Computed values

1. InB2 (P6/mmm): PBEsol energy of formation 0.52 eV per atom
2. VMo3S7Se (Cm): GFN1-xTB (tight binding) density of states within about 0.4 eV of the Fermi level 0.555 states/eV per atom
3. TiPdNiAl (P-6m2): PET-OMat-S (machine-learned potential) volume 14.7 Å³ per atom
4. Ga5AlN3As3 (P3m1), biaxially strained by +1.2% in the (0001) plane: r²SCAN lattice constant a 3.612 Å, lattice constant c 17.88 Å, density 5.282 g/cm³, mean distance to the nearest neighbour 2.101 Å, shortest distance from N to its first shell of neighbours 1.957 Å, longest distance from N to its first shell of neighbours 2.148 Å
5. SiGe (P3m1): revTPSS calculated band gap 0.44 eV [experimental value: Si0.5Ge0.5 (alloy, amorphous): optical gap = 1.43 eV (film, hydrogenated a-Si,Ge:H, about 50 at.% Ge, magnetron sputtered, Tauc plot)]
6. Hf3Mn2Pd (P4/mmm), biaxially strained by +1% in the (110) plane: r²SCAN strain normal to the (110) plane -0.883 %
7. HfZrW2Si4 (Pmmm): r²SCAN density of states within about 0.2 eV of the Fermi level 0.530 states/eV per atom
8. Pb4SeS3 (Cmmm): mTASK calculated smallest direct gap 1.541 eV
9. InGaAlSb3 (P1), ordered variant in P1: PBEsol energy of formation 0.05 eV per atom
10. Cu6AlGe (P4/mmm), at the lattice parameters of Cu6InGe: PBEsol density of states within about 0.2 eV of the Fermi level 0.315 states/eV per atom
11. vacancy-ordered double perovskite Cs2TeBr6: PBEsol volume 35.7 Å³ per atom [experimental value: volume = 35.71 Å³/atom (diffraction)]
12. C22H18Cl2N2Pd (P-1), at 2 GPa: r²SCAN+D3(BJ) lattice constant a 6.279 Å, lattice constant b 6.630 Å, lattice constant c 10.38 Å, density 1.993 g/cm³, mean distance to the nearest neighbour 1.195 Å, shortest distance from Pd to its first shell of neighbours 2.011 Å [experimental value: C22H18Cl2N2Pd (P-1): a = 6.586, b = 7.314, c = 10.724 Å (single crystal, 200 K, single-crystal X-ray diffraction, on the paper's own axes)]
13. V2FeCo3 (C2), biaxially strained by +1.5% in the (001) plane: PET-OMat-S (machine-learned potential) volume 11.7 Å³ per atom
14. Mg3SeTe2 (P-3m1): PBEsol (remark: without LO-TO splitting) top optical phonon 289 cm⁻¹
15. ZnInPS (R3m): N12 elastic Debye temperature 322.7 K
16. Ba2VO3H (Immm): HSE06 net moment 0.00 μB per atom
17. Cs3KRb2O6 (Imm2), biaxially strained by -1.2% in the (001) plane: PBEsol volume 22.9 Å³ per atom
18. Au6ZnGa (Cmmm): BLYP density of states within about 0.2 eV of the Fermi level 0.290 states/eV per atom
19. K2NiCoH6 (P-3m1): r²SCAN volume 12.4 Å³ per atom
20. HfB12 (Fm-3m): r²SCAN bulk modulus 243 GPa
21. Al5Sb3As2 (C2): PBEsol calculated smallest direct gap 1.476 eV
22. TaRuCu3Pt (Cm), Cm configuration, 42% heteroatomic pairs: r²SCAN density 13.76 g/cm³, mean distance to the nearest neighbour 2.509 Å, lattice constant a 8.504 Å, lattice constant b 4.750 Å, lattice constant c 8.409 Å, β of the conventional cell 108.4 °
23. GaVO4 (P2/c): RS-DDH calculated smallest direct gap 2.683 eV, median energy of the optical transitions 5.949 eV
24. C12H4Cl4S4 (P2_1/c), at a pressure of 4 GPa: rVV10 volume 12.5 Å³ per atom [experimental value: C12H4Cl4S4 (P21/c) at ambient pressure: volume = 14.94 Å³/atom (123 K, diffraction)]
25. C16H16N2S4 (P-1): r²SCAN+D3(BJ) (remark: doubtful) hole mass (harmonic mean over directions) 6.675 m_e
26. PbAs2O6 (P-31m), at a pressure of 7.5 GPa: LDA mean electron mass 0.37 electron masses
27. AgSbGa2S5, nanosheet, biaxial in-plane strain ε = -1%: PET-OMat-S (machine-learned potential) energy relative to the unstrained cell 1.106 meV/atom, mean in-plane stress, positive in tension -1.189 N/m
28. MgZr3Ir2NiGa2 (Amm2): HSE06 volume 17.1 Å³ per atom
29. Ni6AgAl2 (Fmmm): PBEsol energy of formation -0.22 eV per atom
30. Y4CdAuZn2 (Pmm2): SOGGA density of states within about 0.2 eV of the Fermi level 0.895 states/eV per atom
31. MgSc2GeN4 (I-42m), [100] axis strained by -1.5%, remaining dimensions unchanged: r²SCAN energy relative to the unstrained cell 2.027 meV/atom, uniaxial stress, positive in tension -2.921 GPa
32. C2N2S3 (Pnma): r²SCAN+D3(BJ) (remark: without LO-TO splitting) top optical phonon 2201 cm⁻¹